Compound	Space group	System	Functional	Atomic volume [Å^3/atom]	experiment
CO2 (carbon dioxide)	Pbcn	-	DFT (LDA)	12.6	CO2 (Pa-3): volume 14.82 Å³/atom (150 K, diffraction)
LuV2	P6/mmm	-	DFT-r2SCAN	17.7	-
Ti2MoGe2Si4	C222	-	DFT-r2SCAN	14.3	-
TaAlRu	Pmma	-	PET-OMAD-S (machine-learned potential)	15.3	-
Sc6Cu2ZnAg3	I4mm	-	SevenNet-l3i5 (machine-learned potential)	19.1	-
In3Al2As2Sb3	R3m	-2% biaxial strain in the (0001) plane	DFT-r2SCAN	29.2	-
SnGe3	R3m	at 1.5 GPa	DFT-PBEsol	25.1	-
La3YLu2O9	P3m1	-1% biaxial strain in the (10-10) plane	SevenNet-0 (machine-learned potential)	14.8	-
TaMoAsSb	Imm2	-	PET-OMAD-S (machine-learned potential)	18.3	-
LaY5As6	C2/m	+2% biaxial strain in the (010) plane	DFT-r2SCAN	26.3	-
CsBiS2	R3m	-	PET-OMat-S (machine-learned potential)	31.3	-
C6H11NO2	Pna21	at 2 GPa	rVV10	7.2	-
LaPt2Ga2	P4/nmm	-	PET-OMat-S (machine-learned potential)	19.9	-
FeCo2Ni	I-4m2	-	MEAM (force field)	11.3	-
SrSiF6 (strontium hexafluorosilicate)	R-3	-	GAM	15.4	-
Hg5S2Se2Te	C2/m	-	PET-MAD-S 1.6 (machine-learned potential)	24.2	-